When CdHgZnS3 (P3m1) is calculated with GW (G0W0 from PBE), the calculated lowest direct bandgap is 1.048 eV. We ran PBEsol0 on Sc$_{2}$Ge$_{2}$Te$_{5}$ (P-3m1, #164) (+1% strain along [1-100], no Poisson relaxation) and found that its calculated lowest direct bandgap is 1.683 eV. When Cd$_{5}$Mg$_{5}$S$_{2}$Se$_{8}$ (Cm, #8) is calculated with GLLB-SC, the calculated lowest direct bandgap is 2.534 eV. When PbSbAsO$_{6}$ (P-31c, #163) (+2.4% (0001) biaxial strain, out-of-plane dimension fixed) is calculated with HSE06@PBE, the calculated lowest direct bandgap is 3.266 eV. We ran HSE06@PBE on Li2TaNbO6 (R-3) (+1.5% biaxial strain in the (0001) plane) and found that its calculated lowest direct bandgap is 4.769 eV. When GaAlO$_{3}$ (R3m, #160) is calculated with GW (G0W0 from PBE), the calculated lowest direct bandgap is 5.052 eV. As measured, GaAlO3 (alloy, R-3c) has a band gap of 6.45 eV (film, XPS energy-loss onset). We ran HSEsol on cubic K$_{2}$SiF$_{6}$ (ε_[111] = +3%, uniaxial) and found that its calculated lowest direct bandgap is 9.659 eV. Measurements on unstrained K2SiF6 (Fm-3m) find an optical gap of 9.6 eV (powder, 7.3 K, exciton peak in synchrotron VUV luminescence excitation spectrum). When Al$_{3}$P$_{2}$As (P3m1, #156) (+2.25% (10-10) biaxial strain, out-of-plane dimension fixed) is calculated with LDA, the calculated lowest direct bandgap is 1.923 eV. When HfZr$_{2}$GeS$_{8}$ (Pmm2, #25) is calculated with HSEsol, the calculated lowest direct bandgap is 0.818 eV. When AsGaSc$_{2}$N$_{4}$ (Pm, #6) is calculated with LDA, the calculated lowest direct bandgap is 1.262 eV. When MoSeS (C2/m, #12) (+2% (100) biaxial strain) is calculated with LDA, the calculated lowest direct bandgap is 1.251 eV. We ran PBE+SOC on ZrSiC$_{2}$ (R3m, #160) (+3.6% (0001) biaxial strain) and found that its calculated lowest direct bandgap is 1.142 eV. We ran LDA on GaB$_{5}$N$_{6}$ (P-62m, #189) (-2.4% (11-20) biaxial strain, out-of-plane dimension fixed) and found that its calculated lowest direct bandgap is 3.786 eV. We ran HSE06@PBE on Cd$_{2}$ZnSTe$_{2}$ (Imm2, #44) (+2% (001) biaxial strain) and found that its calculated lowest direct bandgap is 1.585 eV. We ran GW (G0W0 from PBEsol) on GaBP$_{2}$ (P3m1, #156) (-1% (0001) biaxial strain) and found that its calculated lowest direct bandgap is 1.848 eV. When BSnN2Cl (I-4m2) is calculated with HSEsol, the calculated lowest direct bandgap is 2.536 eV. When ScBN$_{2}$ (Cm, #8) (-2% (001) biaxial strain) is calculated with PBE, the calculated lowest direct bandgap is 0.858 eV. When Ga$_{3}$AlP$_{3}$As (Cm, #8) (+1.5% (010) biaxial strain) is calculated with HSE06@PBE, the calculated lowest direct bandgap is 2.169 eV. When orthorhombic ZnSiN$_{2}$ (Pna2$_{1}$, #33) (+1.5% strain along [100], no Poisson relaxation) is calculated with r²SCAN, the calculated lowest direct bandgap is 4.131 eV. When InAl$_{3}$NAs$_{3}$ (Cm, #8) (+3% (001) biaxial strain) is calculated with r²SCAN, the calculated lowest direct bandgap is 0.859 eV. When LaYO$_{3}$ (P3m1, #156) (+2.25% (10-10) biaxial strain, out-of-plane dimension fixed) is calculated with PBEsol, the calculated lowest direct bandgap is 4.224 eV. When Ga$_{2}$AlAs$_{3}$ (P3m1, #156) is calculated with GW (G0W0 from LDA), the calculated lowest direct bandgap is 1.449 eV. We ran PBE+D3(BJ) on ordered WSe$_{0.25}$S$_{1.75}$ (R3m, #160) (+1% (0001) biaxial strain) (remark: doubtful: the k-points may have missed a band edge, or a crossing of bands) and found that its calculated lowest direct bandgap is 1.692 eV. We ran LDA on ordered ZrS$_{0.25}$Se$_{1.75}$ (C2, #5) and found that its calculated lowest direct bandgap is 1.293 eV. We ran PBE on ordered Ga$_{0.2}$Al$_{0.8}$P (R3m, #160) and found that its calculated lowest direct bandgap is 2.090 eV. We ran AM05 on LaLuO$_{3}$ (P3m1, #156) (ε_[0001] = -0.8%, uniaxial) and found that its calculated lowest direct bandgap is 4.523 eV. In the lab, LaLuO3 (Pnma) shows an optical gap of 5.6 eV (at an unstated temperature, on a single crystal). When Ga2TeSe (R3m) is calculated with GW (G0W0 from PBE), the calculated lowest direct bandgap is 0.817 eV. When GaTe0.5Se0.5 (alloy, monoclinic, C2/m) is measured, the band gap is 1.8 eV (nanostructure, photoluminescence). When InGaAs2 (P3m1) (-3% biaxial strain in the (10-10) plane) is calculated with LAK, the calculated lowest direct bandgap is 0.232 eV. Measurements on unstrained Ga0.5In0.5As (alloy, F-43m) find a band gap of 0.81 eV. When T2-MgAl$_{2}$C$_{2}$ (P-3m1, #164) (+2.4% (0001) biaxial strain, out-of-plane dimension fixed) is calculated with GLLB-SC, the calculated lowest direct bandgap is 4.203 eV. We ran HSE06@PBE on a freestanding sheet of Sn$_{3}$CdO$_{4}$ and found that its calculated lowest direct bandgap is 2.382 eV. We ran PBE+D3(BJ) on As$_{2}$Te$_{3}$ (C2/m, #12) and found that its calculated lowest direct bandgap is 0.454 eV. As measured, it has a band gap of 0.46 eV (alpha, monoclinic). We ran PBE on ordered Sn$_{0.125}$Ge$_{0.125}$Si$_{0.75}$ (P-42m, #111) (at 1 gigapascals) (remark: doubtful: the gap is so narrow that the bands may be crossed or inverted) and found that its calculated lowest direct bandgap is 0.120 eV.